Computed values

| compound | symmetry | case | theory | remark | highest Γ-point phonon frequency [1/cm] | experiment |
|---|---|---|---|---|---|---|
| As₃Ni₄Si | P6̄m2 | - | DFT (PBEsol) | without LO-TO splitting | 324 | - |
| CuPt | P4/nmm | - | PET-OMat-S (machine-learned potential) | without LO-TO splitting | 233 | - |
| Pb3HgTe4 | Pm | - | DFT (PBEsol) | without LO-TO splitting | 127 | - |
| AgAlSe2 | P3m1 | +1.5% uniaxial strain along [1-100] | PBE0 | without LO-TO splitting | 366 | - |
| GePd | P2₁3 | at 5 GPa | r2SCAN meta-GGA | without LO-TO splitting | 185 | - |
| As₂BaIr₂ | I4/mmm | - | HSE06 hybrid DFT | without LO-TO splitting | 270 | - |
| NiOZr₃ | Cmcm | -1% biaxial strain in the (001) plane | DFT (PBEsol) | without LO-TO splitting | 453 | - |
| GaTl₂Zr | I4/mmm | - | DFT (PBEsol) | without LO-TO splitting | 166 | - |
| S₂V | R3m | -2.4% uniaxial strain along [1-100] | rVV10 | without LO-TO splitting | 400 | unstrained S2V (P-3m1): highest zone-centre phonon 390 cm⁻¹ (powder, 5 K, far-infrared absorption in a CsI pellet) |
| F₂O₃Te₂ | P1̄ | - | rVV10 | without LO-TO splitting | 661 | - |
| BiKS₂ | R3m | at 3 GPa | r2SCAN meta-GGA | without LO-TO splitting | 273 | - |
| Ca3NF3 | Pm-3m | - | DFT-LDA | without LO-TO splitting | 381 | - |
| Bi₂Te₅ | C2/m | - | r2SCAN+D3(BJ) | without LO-TO splitting | 152 | - |
| BCl | P4₂/nmc | at 0.5 GPa | rVV10 | without LO-TO splitting | 1344 | BCl (P42/nmc) at ambient pressure: highest zone-centre phonon 1302 cm⁻¹ (Raman and infrared spectroscopy) |
| Be₃S₂Se₂Zn | R3m | - | DFT (PBEsol) | without LO-TO splitting | 611 | - |
| PbN3Cl | P21/m | - | DFT (PBEsol) | without LO-TO splitting | 2085 | - |
| CdNa₂S₄Sn | I4̄ | +2.25% shear strain between [110] and [001] | DFT (PBEsol) | without LO-TO splitting | 344 | - |
| FHg | I4/mmm | - | PET-OMat-S+D3(BJ) (machine-learned potential) | without LO-TO splitting | 330 | - |
| HgSe₂Sn | P4/mmm | - | HSE06 hybrid DFT | without LO-TO splitting | 125 | - |
| S₃TeZn₄ | R3m | - | r2SCAN meta-GGA | without LO-TO splitting | 335 | - |
| CdCu₂S₂SnTe₂ | Fmm2 | at 1 GPa | DFT (PBEsol) | without LO-TO splitting | 293 | - |
| Mo₂W | P1̄ | - | PET-MAD-S 1.6 (machine-learned potential) | without LO-TO splitting | 221 | - |
| Ag₂AlBaMg | I4̄m2 | - | HSE06 hybrid DFT | without LO-TO splitting | 213 | - |
| Au₂CuInNi | P3m1 | on the lattice of CuAu2AgIn | SevenNet-0 (machine-learned potential) | without LO-TO splitting | 165 | - |
| GaIn₃S₆ | R3 | - | r2SCAN meta-GGA | without LO-TO splitting | 348 | - |
| NaS | P1̄ | - | DFT (PBEsol) | without LO-TO splitting | 445 | NaS (P63/mmc): highest zone-centre phonon 450 cm⁻¹ (powder, Raman) |
| Hf₂Mn | I4/mmm | - | DFT (PBEsol) | without LO-TO splitting | 187 | - |
| Al₂S₃ | C2/m | - | r2SCAN meta-GGA | without LO-TO splitting | 480 | - |
| SrCu2Te2 | I4/mmm | -1.2% uniaxial strain along [100] | r2SCAN meta-GGA | without LO-TO splitting | 143 | - |
| SSeSn₂Te₂ | P3m1 | - | HSE06+D3(BJ) | without LO-TO splitting | 289 | - |
| LaYRu2Co2B4 | C222 | -0.75% uniaxial strain along [100] | CHGNet 0.3.0 (machine-learned potential) | without LO-TO splitting | 481 | - |
| CoGa₃La | I4mm | - | DFT (PBEsol) | without LO-TO splitting | 269 | - |